{"compound": "orthorhombic WMo2Al", "space_group": "#40", "method": "DFT-HSE06", "calculated band gap [eV]": 0.00}
{"compound": "rhombohedral Mg2STe", "space_group": "#160", "method": "WC", "calculated band gap [eV]": 1.40}
{"compound": "monoclinic NbMo3Al4", "space_group": "#6", "method": "DFT-r2SCAN", "calculated band gap [eV]": 0.00}
{"compound": "antiperovskite manganese copper nitride", "method": "DFT-HSE06", "remark": "not the ground state", "calculated band gap [eV]": 0.00}
{"compound": "tetragonal SrYSi4", "space_group": "#119", "system": "in the SrYAl4 lattice", "method": "r2SCAN+SOC", "calculated band gap [eV]": 0.00}
{"compound": "rhombohedral CdHg3S3Se", "space_group": "#160", "method": "DFT-HSE06", "calculated band gap [eV]": 0.33}
{"compound": "monoclinic Lu2BiAsO8", "space_group": "#5", "system": "in the Lu2BiSbO8 lattice", "method": "HISS", "calculated band gap [eV]": 3.69}
{"compound": "orthorhombic KIn3Br4", "space_group": "#65", "method": "r2SCAN+SOC", "calculated band gap [eV]": 1.62}
{"compound": "AgMn2InTe4", "space_group": "I-42m", "system": "+1.5% biaxial strain in the (001) plane", "method": "PBEsol+U", "calculated band gap [eV]": 1.10}
{"compound": "FeB", "space_group": "Cmcm", "system": "-1.2% biaxial strain in the (001) plane", "method": "DFT-HSE06", "calculated band gap [eV]": 0.00, "experiment": "unstrained FeB (Pnma): band gap 0 eV (a metal, no gap)"}
{"compound": "L12 TaCo3", "space_group": "#221", "system": "under biaxial strain of +0.8% in the (111) plane", "method": "DFT-HSE06", "calculated band gap [eV]": 0.00}
{"compound": "cubic NbW2", "space_group": "#227", "method": "DFT-HSE06", "calculated band gap [eV]": 0.00}
{"compound": "monoclinic Nb4Ni", "space_group": "#12", "method": "DFT (LDA)", "calculated band gap [eV]": 0.00}
{"compound": "tetragonal BiAlO3", "space_group": "#99", "system": "P = 20 GPa", "method": "CAM-B3LYP", "calculated band gap [eV]": 5.72}
{"compound": "RhAl3", "space_group": "Pmmn", "method": "DFT-HSE06", "calculated band gap [eV]": 0.00}
{"compound": "cubic ZrCoAs", "space_group": "#216", "system": "under biaxial strain of -1.2% in the (001) plane", "method": "DFT-PBEsol", "calculated band gap [eV]": 1.21}
{"compound": "triclinic NaZnCdAlSe3S", "space_group": "#1", "method": "DFT-r2SCAN", "calculated band gap [eV]": 2.13}
{"compound": "tetragonal ScPt2Zn", "space_group": "#139", "method": "optB86b-vdW", "calculated band gap [eV]": 0.00}
{"compound": "Hf3GeO8", "space_group": "Pmmm", "method": "r2SCANh", "calculated band gap [eV]": 3.08}
{"compound": "orthorhombic HfNbW2C4", "space_group": "#25", "method": "DFT (LDA)", "calculated band gap [eV]": 0.00}
{"compound": "monoclinic Pb2SnI6", "space_group": "#12", "method": "optB86b-vdW", "calculated band gap [eV]": 1.96}
{"compound": "cubic lithium oxide", "space_group": "#225", "method": "DSH", "calculated band gap [eV]": 8.76, "experiment": "band gap 8.0 eV"}
{"compound": "tetragonal ZrTa3Si4Te4", "space_group": "#107", "system": "under biaxial strain of +1.2% in the (001) plane", "method": "r2SCAN+D3(BJ)-ATM+SOC", "calculated band gap [eV]": 0.00}
{"compound": "orthorhombic BAl3P2As2", "space_group": "#25", "method": "DFT-PBEsol", "calculated band gap [eV]": 0.55}